Simulation summary

PBEsol gives tetragonal beryllium chloride (I-42d) (remark: without LO-TO splitting) a highest optical phonon frequency at Γ of 589 cm-1. SevenNet-0 (machine-learned potential) predicts that orthorhombic strontium aluminate (Pnma) has an arithmetic mean of the Voigt and Reuss shear moduli of 88.38 GPa, a Young's modulus (Voigt–Reuss–Hill average) of 223.6 GPa, a VRH Poisson's ratio of 0.265, an aggregate compressional wave velocity V_P of 7.708 km/s, a transverse acoustic velocity v_T in polycrystalline form of 4.357 km/s and a Debye temperature from elastic constants of 659.4 K. r2SCAN gives orthorhombic tantalum niobium carbide (Ta2NbC3) (Immm) a calculated band gap E_g of 0.00 eV. r2SCAN+D3(BJ) predicts that monoclinic InAl7N5As3 (Pm) has a ΔE_f of -0.71 eV/atom. r2SCAN+D3(BJ) gives HfSn2S5Se (Cm) (-4.5% uniaxial strain along [001], other dimensions held) (remark: without LO-TO splitting) a highest optical phonon frequency at Γ of 342 cm-1. PBEsol gives triclinic zinc cadmium aluminum sulfide (ZnCd2Al2S6) (P1) (remark: without LO-TO splitting) a highest optical phonon frequency at Γ of 430 cm-1. HSE06 predicts that rhombohedral InAl4Sb4As (R3m) has a volume per atom of 29.1 Å³ per atom. r2SCAN+SOC predicts that orthorhombic scandium rhodium copper silicide (ScRhCuSi2) (F222) has a volume per atom of 14.9 Å³ per atom. HSE06 gives tetragonal palladium indium antimonide (Pd5InSb) (P4/mmm) a ΔE_f of -0.69 eV/atom. mBEEF gives cubic intermetallic Y2PtAg (Fm-3m) a ΔE_f of -0.89 eV/atom. HSE06 predicts that monoclinic intermetallic MnPtNi4 (P2/m) has a volume per atom of 12.6 Å³ per atom. r2SCAN+D3(BJ) gives monoclinic lanthanum lutetium tantalum oxide (LaLuTa2O8) (C2) a volume per atom of 12.7 Å³ per atom. WC gives rhombohedral titanium hafnium carbide (TiHfC2) (R-3m) (on the lattice of TiVC2) a DOS within ~0.2 eV of E_F of 0.135 states/eV per atom. r2SCAN+SOC predicts that monoclinic intermetallic V2Pd8NiRu (C2/m) (+1.6% uniaxial strain along [010]) has a DOS within ~0.4 eV of E_F of 1.060 states/eV per atom. AM05 gives trigonal yttrium scandium gold germanide (YScAu2Ge2) (P3m1) a volume per atom of 19.4 Å³ per atom. r2SCAN gives InAl6N7 (R3m) (+1% uniaxial strain along [0001]) a static k value of 8.8. HSE06 gives tetragonal intermetallic TiNbAgAl5 (P4/mmm) a DOS within ~0.2 eV of E_F of 0.505 states/eV per atom. In experiments on unstrained ScS (Fm-3m), the band gap is 0 eV (a metal, no gap). HSEsol gives rock-salt ScS (Fm-3m) (+1.2% uniaxial strain along [110]) a calculated band gap E_g of 0.00 eV. GFN1-xTB (tight binding) gives orthorhombic WSi3C4 (Amm2) (-4.5% biaxial strain in the (001) plane, other dimensions held) a DOS within ~0.2 eV of E_F of 0.081 states/eV per atom, an energy relative to the unstrained structure of 69.26 meV per atom and a mean in-plane stress σ_∥ (positive = tensile) of -23.07 GPa. HSE03 predicts that trigonal intermetallic RuCuAl4 (P3m1) has a calculated band gap E_g of 0.00 eV. HSE06 gives cubic hafnium vanadium carbide (Hf3VC4) (Pm-3m) a lowest zone-centre optic mode frequency (negative when imaginary) of -155.6 cm-1. SCAN predicts that monoclinic sodium indium gallium iodide (NaIn2GaI4) (P2/m) (remark: doubtful: it includes the strain energy of another functional's geometry) has a ΔE_f of -0.80 eV/atom. revPBE0 gives ScAsS3 (R3c) a calculated smallest direct gap of 3.372 eV. PET-OMat-S (machine-learned potential) predicts that trigonal intermetallic BaSr3Al8 (P3m1) (remark: without LO-TO splitting) has a highest optical phonon frequency at Γ of 256 cm-1. HSE06 predicts that La2Rh3Ni (R-3m) has an elastic stiffness constant C33 of 219.3 GPa, an elastic stiffness constant C44 of 33.49 GPa, a VRH Poisson's ratio of 0.363, an aggregate compressional wave velocity V_P of 4.392 km/s, a transverse acoustic velocity v_T in polycrystalline form of 2.035 km/s and a Debye temperature from elastic constants of 261.1 K. optPBE-vdW gives Nb2Ge3 (I4/mmm) a DOS within ~0.2 eV of E_F of 0.549 states/eV per atom. PBEsol+SOC gives Ni6InSb (P-6m2) a DOS within ~0.4 eV of E_F of 0.899 states/eV per atom. PBEsol gives TiNbTa4 (F-43m) (on the lattice of TiNbCr4) a lowest zone-centre optic mode frequency (negative when imaginary) of 34.76 cm-1. PBEsol predicts that tetragonal BeCuAgGeS4 (I-4) has a ΔE_f of -0.46 eV/atom. DSH gives trigonal CaBeAsH (P3m1) a calculated smallest direct gap of 3.274 eV. PET-MAD-S 1.6 (machine-learned potential) predicts that trigonal rubidium sodium platinum carbide (RbNaPtC2) (P3m1) has an elastic stiffness constant C44 of 4.71 GPa and a VRH Poisson's ratio of 0.327. HSE06 gives AgBS2 (I-42d) (-3% biaxial strain in the (001) plane, other dimensions held) a calculated smallest direct gap of 2.970 eV.